Simulation summary

Compound	Symmetry	Case	expt.	Theory	Result
LaBi2O4Cl	P4/mmm, #123	+0.75% shear deformation between [110] and [001]	unstrained LaBi2O4Cl (P21/c): band gap = 2.79 eV (powder, optical absorption edge)	PBEsol	computed minimum direct energy gap 1.518 eV
Sn4C3Ge	P-43m, #215	-	-	r2SCAN	computed energy gap 0.00 eV